crystal	symmetry	system	method	remark	atomic volume [Å3/atom]	experiment
LiVSe2	R-3m	at 4 GPa	DFT-PBEsol	-	16.9	-
SnSSe	Cc	under uniaxial strain of -1.6% in the [010] direction	MACE-MPA-0 (machine-learned potential)	-	31.0	-
Sr₂GdSb₂As₂	Fdd2	-	PBE+U	-	30.2	-
CuGaPCl	I2₁2₁2₁	-1% biaxial strain parallel to (001)	DFT-PBE	-	21.6	-
VNbO₄	Cmmm	+1.5% biaxial strain parallel to (001)	PET-OMat-S (machine-learned potential)	-	11.8	-
LaY	P6̄m2	P = 8 GPa	DFT (LDA)	-	26.6	-
Sr₂RuBiO₆	Fm3̄m	-	PET-OMat-S (machine-learned potential)	not the ground state	15.0	-
CuZn₃O₄	Cm	-	MACE-MPA-0 (machine-learned potential)	-	12.3	-
Cd₂ZnCl₆	P3̄m1	-	DFT (LDA)	-	21.9	-
ZnHfO3	R3c	-1% biaxial strain in the (11-20) plane	SevenNet-l3i5 (machine-learned potential)	-	11.7	-
AgCuPtSn	F4̄3m	-	WC	-	16.2	-
Sb3GaAs4	R3m	-	PET-MAD-S 1.6 (machine-learned potential)	-	32.9	-
MnSb₂F₁₂	P1̄	-	DFT (LDA)	-	12.7	volume 14.37 Å³/atom (diffraction)
Ga₂Al₄NAs₅	P3m1	-	GFN1-xTB (tight binding)	-	20.7	-
Pt2Ni2SiGe3	Pm	-	DFT-PBE	-	15.1	-
YSc₂InN₄	P2/m	-	DFT-PBEsol	-	12.4	-